When TiHfCAs in P63mc is calculated with r2SCAN, the density of states N(E) averaged over approximately EF ± 0.2 eV is 0.566 states/eV per atom.
We ran PBEsol on ruthenium aluminum silicide (Ru2AlSi) in Fm-3m, cubic (uniaxially strained by -0.5% along [110]) and found that its density of states N(E) averaged over approximately EF ± 0.2 eV is 0.427 states/eV per atom, its average Fermi velocity is 6.136 10⁵ m/s, its energy relative to the unstrained structure is 0.317 meV/atom and its uniaxial tensile stress (negative in compression) is -1.623 GPa.
We ran r2SCAN on palladium fluoride (PdF3) in R-3c, rhombohedral (sheared by +5.4% between the [1-100] and [11-20] axes) and found that its density of states N(E) averaged over approximately EF ± 0.2 eV is 0.548 states/eV per atom, its energy relative to the unstrained structure is 1.905 meV/atom and its shear stress is 0.877 GPa.
When the Mg-Pt-Au-Ga compound Mg4Pt3AuGa2 in C2, monoclinic (+3% (001) biaxial strain, out-of-plane dimension fixed) is calculated with HSE06, the density of states N(E) averaged over approximately EF ± 0.2 eV is 0.264 states/eV per atom, the energy relative to the unstrained structure is 22.31 meV/atom and the average of the two in-plane principal stresses (tension taken as positive) is 6.205 GPa.
When the Ag-Ta-Nb-W compound AgTaNb2W4 in C2/m, monoclinic is calculated with r2SCAN, the density of states N(E) averaged over approximately EF ± 0.2 eV is 0.739 states/eV per atom.
We ran PBEsol on ScAlGa in Cmcm (on the lattice of ScAlSi) and found that its density of states N(E) averaged over approximately EF ± 0.2 eV is 0.500 states/eV per atom, its Drude plasma energy ħω_p averaged over directions is 4.168 eV and its product of resistivity and electron mean free path, averaged over directions is 14.22 10⁻¹⁶ Ω m².
Measurements on unstrained SrMn2As2 (trigonal CaAl2Si2-type, P-3m1) find an ordered moment of 3.6 μB (for Mn, neutron diffraction). We ran r2SCAN on strontium manganese arsenide (SrMn2As2) in P-3m1, trigonal (using the SrMn2P2 cell parameters) (remark: doubtful: it relaxed to a cell whose proportions differ from the given one's by over 8%) and found that its density of states N(E) averaged over approximately EF ± 0.2 eV is 0.360 states/eV per atom, its DOS spin polarization near EF is -35.57 % and its maximum atom-resolved spin moment is 4.356 Bohr magnetons.
We ran PBEsol on Sc4NO3 in Pm-3m, cubic and found that its density of states N(E) averaged over approximately EF ± 0.2 eV is 0.312 states/eV per atom, its shear modulus (VRH average) is 139.8 GPa, its Hill-averaged Young's modulus is 340.8 GPa, its elastic constant C11 is 442.6 GPa, its elastic constant C12 is 81.15 GPa and its elastic constant C44 is 117.7 GPa.
When hafnium gallium phosphide (Hf2GaP) in Cmcm, orthorhombic is calculated with rev-vdW-DF2, the density of states N(E) averaged over approximately EF ± 0.2 eV is 0.386 states/eV per atom.
When magnesium yttrium copper silicide (MgYCu2Si2) in P-3m1, trigonal (using the MgYPt2Si2 cell parameters) is calculated with MS-PBEl, the density of states N(E) averaged over approximately EF ± 0.2 eV is 0.345 states/eV per atom.
When Pd2CuAl3 in P4/mmm is calculated with HSE06, the density of states N(E) averaged over approximately EF ± 0.2 eV is 0.220 states/eV per atom.
When the Ru-Al compound RuAl in P2/m, monoclinic (using the AgAl cell parameters) is calculated with PBEsol, the density of states N(E) averaged over approximately EF ± 0.2 eV is 0.961 states/eV per atom, the Drude plasma energy ħω_p averaged over directions is 3.457 eV and the product of resistivity and electron mean free path, averaged over directions is 12.91 10⁻¹⁶ Ω m².
When vanadium germanide (VGe2) in I4/mmm, tetragonal is calculated with SCAN, the density of states N(E) averaged over approximately EF ± 0.2 eV is 0.409 states/eV per atom and the average Fermi velocity is 5.154 10⁵ m/s.
We ran PBEsol on SnSi2Ge3 in P3m1, trigonal and found that its density of states N(E) averaged over approximately EF ± 0.2 eV is 0.089 states/eV per atom, its shear modulus (VRH average) is 41.52 GPa, its Hill-averaged Young's modulus is 103.5 GPa, its elastic constant C11 is 125.3 GPa, its elastic constant C12 is 42.74 GPa and its elastic constant C13 is 33.04 GPa.
We ran r2SCAN on lanthanum tin selenide (La4SnSe3) in I4/mmm, tetragonal (uniaxially strained by +0.8% along [100]) and found that its density of states N(E) averaged over approximately EF ± 0.2 eV is 0.441 states/eV per atom, its energy relative to the unstrained structure is 0.898 meV/atom and its uniaxial tensile stress (negative in compression) is 1.140 GPa.
When HfTe in P-6m2 (at 8 GPa) is calculated with r2SCAN, the density of states N(E) averaged over approximately EF ± 0.2 eV is 0.101 states/eV per atom.
When L12 Ir3Ta is calculated with rSCAN, the density of states N(E) averaged over approximately EF ± 0.2 eV is 0.317 states/eV per atom and the average Fermi velocity is 6.631 10⁵ m/s.
When hafnium ruthenium rhodium boride (HfRuRh2B) in P4/mmm, tetragonal is calculated with HSE06, the density of states N(E) averaged over approximately EF ± 0.2 eV is 0.446 states/eV per atom.
When Cu6SnGe in P-6m2 is calculated with LDA, the density of states N(E) averaged over approximately EF ± 0.2 eV is 0.260 states/eV per atom.
When tungsten aluminum oxide (WAlO4) in Cmmm, orthorhombic ((001) in-plane biaxial strain of -2%) is calculated with r2SCAN-L, the density of states N(E) averaged over approximately EF ± 0.2 eV is 0.161 states/eV per atom, the energy relative to the unstrained structure is 13.85 meV/atom and the average of the two in-plane principal stresses (tension taken as positive) is -10.71 GPa.
We ran r2SCAN on the Hf-Nb-Ru-Zn compound HfNbRuZn in I4/mmm, tetragonal and found that its density of states N(E) averaged over approximately EF ± 0.2 eV is 0.674 states/eV per atom.
When the Mg-Sc-Ru compound MgSc3Ru2 in P4/mmm, tetragonal is calculated with PBEsol (remark: doubtful), the density of states N(E) averaged over approximately EF ± 0.2 eV is 0.658 states/eV per atom.
When the Sr-Ag-Mg compound Sr2AgMg in P4/mmm, tetragonal (using the Sr2AgZn cell parameters) is calculated with MS2, the density of states N(E) averaged over approximately EF ± 0.2 eV is 0.913 states/eV per atom.
When Tl2CuPSe2 in I-4m2, tetragonal is calculated with vdW-DF3-opt1, the density of states N(E) averaged over approximately EF ± 0.2 eV is 0.120 states/eV per atom.
When gallium aluminum telluride (GaAlTe3) in R32, rhombohedral is calculated with HSE06, the density of states N(E) averaged over approximately EF ± 0.2 eV is 0.053 states/eV per atom.
When ScHf4Cu in P4/mmm is calculated with rVV10, the density of states N(E) averaged over approximately EF ± 0.2 eV is 1.234 states/eV per atom.
We ran r2SCAN on the Mg-Ni-Au compound Mg2NiAu4 in I4/mmm, tetragonal and found that its density of states N(E) averaged over approximately EF ± 0.2 eV is 0.307 states/eV per atom.
When the Y-Mn-Ga compound Y2Mn2Ga in Cmmm, orthorhombic is calculated with HSEsol, the density of states N(E) averaged over approximately EF ± 0.2 eV is 0.528 states/eV per atom.
Experiment gives Fe3Ga (Fm-3m) an ordered moment of 1.5 μB (for Fe, 298 K, site A). We ran SCAN on the Fe-Ga compound Fe3Ga in Immm, orthorhombic and found that its density of states N(E) averaged over approximately EF ± 0.2 eV is 0.490 states/eV per atom, its average Fermi velocity is 4.546 10⁵ m/s, its DOS spin polarization near EF is -34.65 % and its maximum atom-resolved spin moment is 2.634 Bohr magnetons.
When the Ti-Pt-Cu compound TiPtCu4 in F-43m, cubic is calculated with BLYP, the density of states N(E) averaged over approximately EF ± 0.2 eV is 0.385 states/eV per atom.
We ran r2SCAN on the Sr-Ga-Sn compound Sr2GaSn in Amm2, orthorhombic and found that its density of states N(E) averaged over approximately EF ± 0.2 eV is 0.347 states/eV per atom, its average Fermi velocity is 3.925 10⁵ m/s, its Drude plasma energy ħω_p averaged over directions is 2.156 eV and its product of resistivity and electron mean free path, averaged over directions is 46.74 10⁻¹⁶ Ω m².
We ran HSE06 on In4P2NSb in P3m1, trigonal and found that its density of states N(E) averaged over approximately EF ± 0.2 eV is 0.091 states/eV per atom.